According to PBEsol, Mo4N4Ta in I4/m has a V/N of 11 Å3/atom.

At the optB88-vdW level, CrPTi in P-62m shows a DOS within ~0.2 eV of EF of 0.558 states/eV per atom.

According to PBEsol, Cs2F6LaNa in I4/m (fixed Rb2NaLaF6 cell) has a shear modulus (VRH average) of 16.36 GPa, a Hill-averaged Young's modulus of 43.80 GPa, a C11 of 70.58 GPa, a C12 of 39.07 GPa and a C13 of 32.00 GPa.

According to rMS-RPBEl, Ge3S5Se in R3 has a direction-averaged hole mass mh (harmonic mean) of 0.498 m_e.

According to AM05, Bi3FeLa2Rh4 in P-4m2 (remark: not the ground state) has a DOS within ~0.2 eV of EF of 0.693 states/eV per atom, a spin polarization P close to the Fermi level of -16.57 % and a highest spin magnetic moment among all atomic sites of 2.856 Bohr magnetons.

According to M06-SX, HNiOCl in Cm (spins parallel) has a highest spin magnetic moment among all atomic sites of 1.716 Bohr magnetons.

According to LDA, F5GaHg in Immm has a CBM effective mass of 0.39 m_e.

According to WC, Co2Ge2Ni in Pmma (remark: doubtful: it includes the strain energy of another functional's geometry) has a formation enthalpy of -0.3 eV per atom.

According to r2SCAN, Fe2NiPd3Pt2 in Amm2 has a DOS within ~0.2 eV of EF of 0.799 states/eV per atom, a spin polarization P close to the Fermi level of -53.52 % and a highest spin magnetic moment among all atomic sites of 3.208 Bohr magnetons.

At the PBEsol level, CoFeTaTi in F-43m ((001)-plane biaxial strain: -3%, cell clamped out of plane) shows an orbital magnetic moment of the most magnetic element of 0.048 Bohr magnetons, a ΔE vs. the undeformed cell of 39.76 meV atom⁻¹ and a direction-averaged in-plane stress σip (positive for tension) of -15.77 GPa.

According to LDA, RuAgCo in Pmm2 has a DOS within ~0.2 eV of EF of 1.420 states/eV per atom, a spin polarization P close to the Fermi level of -50.93 % and a highest spin magnetic moment among all atomic sites of 1.713 Bohr magnetons.

At the PBEsol+SOC level, Co4PdRu3 in P-6m2 (remark: not the ground state) shows a DOS within ~0.2 eV of EF of 1.227 states/eV per atom, a highest spin magnetic moment among all atomic sites of 1.502 Bohr magnetons and a max. abs. orbital moment on a single atom of 0.075 Bohr magnetons.

At the LDA level, S8Ta5 in C2/m shows a DOS within ~0.4 eV of EF of 0.366 states/eV per atom.

According to PBEsol, C3SiTa3Ti in R3m has a V/N of 12 Å3/atom.

Experimentally, unstrained F3La (P-3c1) has a refractive index of 1.6 (approximate). According to PBEsol, F3La in P6_3/mmc (uniaxially strained by -1% along [0001]) has an E_onset (α = 10 μm⁻¹) of 6.744 eV, a reflectance at 589 nm of 7.528 %, a refractive index n (λ = 589 nm) of 1.756, an Im(ñ) at 589 nm of 0.000, a refractive index n (λ = 193 nm) of 2.150 and an Im(ñ) at 193 nm of 0.009.

At the HSE12 level, Co5Rh in P-62m (remark: doubtful: it relaxed to a cell whose proportions differ from the given one's by over 8%) shows a DOS within ~0.2 eV of EF of 0.236 states/eV per atom, a spin polarization P close to the Fermi level of -2.64 % and a highest spin magnetic moment among all atomic sites of 2.382 Bohr magnetons.

According to PBEsol, Y3Cu4As4 in Immm has a wavenumber of the lowest-lying optical phonon at the Brillouin zone centre (negative if imaginary) of 25.25 cm-1.

At the PBEsol level, CoIr9Ru2 in P4/mmm (-0.5% equibiaxial strain in (100)) (remark: doubtful) shows a highest spin magnetic moment among all atomic sites of 0.526 Bohr magnetons.

According to PET-OMat-S (machine-learned potential), K2ScH5 in P4/mmm has a C44 of 5.38 GPa, a Poisson's ratio (Voigt–Reuss–Hill average) of 0.259, a longitudinal wave speed cL in a polycrystal of 4.283 km s⁻¹, a S-wave velocity of the polycrystalline material of 2.441 km s⁻¹ and a θD from elastic constants of 298.1 K.

At the r2SCAN-L level, Ag2AuPd4 in Immm shows a formation enthalpy of -0.1 eV per atom.

At the PBEsol level, FeNiPdPt in Pmm2 shows a DOS within ~0.4 eV of EF of 0.947 states/eV per atom, a spin polarization P close to the Fermi level of -56.46 % and a highest spin magnetic moment among all atomic sites of 3.212 Bohr magnetons.

At the GFN1-xTB (tight binding) level, Pb3MgSe4 in R-3m shows a wavenumber of the lowest-lying optical phonon at the Brillouin zone centre (negative if imaginary) of -25.73 cm-1.

According to vdW-DF-C09, FeHgO in C2/m (treated as non-magnetic) (remark: doubtful: it includes the strain energy of another functional's geometry) has a total energy with respect to the ferromagnetically initialised solution of 310.5 meV per Fe atom.

According to TPSS, ordered Zr0.75Ti0.25Sb0.5As0.5 in P3m1 (P3m1 ordering, 20% unlike pairs) has a calculated band-gap energy of 0.0 eV.

At the MN15-L level, AuPdSn in F-43m shows a DOS within ~0.2 eV of EF of 0.435 states/eV per atom and an average vF of 10.21 10⁵ m/s.

According to PET-OMat-S (machine-learned potential), Mo2P3 in C2/m has a shear modulus (VRH average) of 77.30 GPa, a Hill-averaged Young's modulus of 174.3 GPa, a Poisson's ratio (Voigt–Reuss–Hill average) of 0.128, a longitudinal wave speed cL in a polycrystal of 5.485 km s⁻¹, a S-wave velocity of the polycrystalline material of 3.583 km s⁻¹ and a θD from elastic constants of 466.8 K.

According to r2SCAN+D3(BJ), Al5As4InP2 in P3m1 (-1.5% equibiaxial strain in (0001)) has a calculated lowest direct bandgap of 1.705 eV.

At the PBEsol level, CdO4Rb2Ti in I-4 shows a CBM effective mass of 0.61 m_e.

According to r2SCAN, Ti5W2 in I4/mmm has a ρ of 8.514 g/cm^3, a mean nearest-neighbor separation of 2.781 Å, an a of 3.125 Å, a c-axis lattice parameter of 24.24 Å and a mean radius of the first coordination shell around the titanium site of 2.932 Å.

In the lab, B2Cr (P6/mmm) shows a shear modulus of 175 GPa (single crystal, 300 K, rectangular parallelepiped resonance), a Young's modulus of 422.5 GPa (single crystal, 300 K, rectangular parallelepiped resonance), a C11 of 583.7 GPa (single crystal, 300 K, rectangular parallelepiped resonance), a C12 of 117.3 GPa (single crystal, 300 K, rectangular parallelepiped resonance), a C13 of 119.7 GPa (single crystal, 300 K, rectangular parallelepiped resonance) and a C33 of 343.3 GPa (single crystal, 300 K, rectangular parallelepiped resonance). At the PET-OMat-S (machine-learned potential) level, AlB2-type B2Cr shows a shear modulus (VRH average) of 161.5 GPa, a Hill-averaged Young's modulus of 404.2 GPa, a C11 of 530.2 GPa, a C12 of 151.2 GPa, a C13 of 184.3 GPa and a C33 of 362.0 GPa.

At the LDA level, F6KSb in Fm-3m shows a CBM effective mass of 1.05 m_e.

At the PBEsol level, Al2B2Fe2Pd in Cmmm (-2.4% equibiaxial strain in (001)) shows a DOS within ~0.2 eV of EF of 0.428 states/eV per atom, a spin polarization P close to the Fermi level of -0.01 %, a highest spin magnetic moment among all atomic sites of 1.093 Bohr magnetons and a direction-averaged in-plane stress σip (positive for tension) of -9.508 GPa.